trigonal CsMnBiCl6 (No. 149), neutral Cl self-interstitial, 27-atom supercell
functional: rSCAN
net spin magnetic moment per cell: 14 Bohr magnetons
maximum local spin moment: 4.521 Bohr magnetons

cubic MgZrIrAl (No. 216), (110) face, 4.5 Å thick film
functional: HSE
theoretical minimum direct band gap: 0.468 eV

cubic Hf2Ru6C (No. 225)
functional: PET-OMat-S (machine-learned potential)
longitudinal wave speed cL in a polycrystal: 5.440 km s⁻¹
vt (polycrystal): 2.783 km s⁻¹
elastic Debye temperature θD: 383.2 K

orthorhombic Au6Cu5 (No. 71), Ag at the Au position (next to 5 Au and 6 Cu), 1 in every 18 substituted
functional: r²SCAN
remark: doubtful: the cells may differ in a second way, such as a distortion that only some of them made, so their differences needn't come from the stated change
a-axis lattice constant: 4.113 Å
b lattice parameter: 6.674 Å
lattice constant c: 12.26 Å

tetragonal WMo3N2 (No. 115), neutral Mo vacancy (site 3 of 3), 24-atom supercell
functional: r²SCAN
DOS near EF (about ±0.4 eV): 0.528 states/eV per atom

rhombohedral Sc6IrO12 (No. 148)
functional: r2SCAN+D3(BJ)
maximum local spin moment: 1.366 Bohr magnetons

trigonal BaTiSe3 (No. 156), (11-20) face, 4.5 Å thick film
functional: GGA-PBEsol
theoretical minimum direct band gap: 1.698 eV
experiment: bulk BaTiSe3 (P31c): band gap 0.2 eV (lowest absorption edge in polarised infrared transmission)

tetragonal TaMo (No. 129)
functional: r2SCAN+SOC
DOS near EF (about ±0.2 eV): 0.658 states/eV per atom

rhombohedral K5CuSb2 (No. 166), (10-10) face, 8.5 Å thick film
functional: GGA-PBEsol
theoretical band-gap energy: 0.00 eV

ZnInNO (Pmc21), neutral In vacancy, 32-atom cell, from the pure elements
functional: rMS-RPBEl
remark: doubtful: it includes the strain energy of another functional's geometry
ΔEf: 4.77 eV

GeBi2Te4 (R-3m), Co substituting for Bi, 1 in 8
functional: vdW-DF-C09
remark: doubtful: it includes the strain energy of another functional's geometry
substitutional energy: 2.08 eV

tetragonal Mg3TiNi4 (No. 123), (110) face, 8.4 Å thick film
functional: HSE
theoretical band-gap energy: 0.00 eV

trigonal CsScCdBr6 (No. 149), (11-20) face, 7.0 Å thick film
functional: HISS
remark: doubtful: it includes the strain energy of another functional's geometry
surface energy per unit area: 0.11 J m-2

tetragonal CaLa2Pd2 (No. 127), neutral Ca self-interstitial, 30-atom cell, μi = μi(pure element)
functional: TM
remark: doubtful: it includes the strain energy of another functional's geometry
ΔEf: 2.39 eV

ScSbSe2Te, neutral Se vacancy (next to 2 Sb and 1 Sc) in a sheet, 30-atom supercell
functional: GGA-PBEsol
remark: doubtful
ionization energy: 4.38 eV

orthorhombic Sr4Cu3Ga (No. 25)
functional: r2SCAN+SOC
DOS near EF (about ±0.4 eV): 0.649 states/eV per atom

CaZn2Al2, (100) thin film, thickness ≈ 8 Å, Ga substituted for the outermost Al
functional: GGA-PBEsol
E_vac − EF: 3.87 eV

CdHgZnS3 (P21), (100) surface, 18.1 Å film
functional: HISS
ionization energy: 6.78 eV

orthorhombic Sc3Se (No. 62), neutral Sc self-interstitial, supercell size: 32 atoms, chemical potential limit: Se-rich
functional: MACE-MPA-0 (machine-learned potential)
ΔEf: 3.51 eV

tetragonal Pd6AuAg (No. 123), neutral antisite Ag on the Au sublattice, 32-atom supercell
functional: HSE
DOS near EF (about ±0.4 eV): 0.733 states/eV per atom

orthorhombic ZrPtSi2 (No. 63)
functional: MACE-MPA-0 (machine-learned potential)
formation enthalpy: -0.82 eV per atom

monoclinic Pb5STe4 (No. 12), Bi at the Pb position (next to 6 Te), 1 in every 15 substituted
functional: r²SCAN
average bond length at the dopant site (6 nearest neighbors): 3.168 Å
relative change in volume per atom: -0.138 %

monoclinic Sn2SiGeO6 (No. 12)
functional: r2SCAN+D3(BJ)
volume per atom: 12.1 Å^3/atom

stannite-type Cu2ZnSnS4, Zr at the Sn position, 1 in every 4 substituted
functional: sX-LDA
theoretical largest gap near EF: 1.594 eV
theoretical occupied-unoccupied gap: 1.594 eV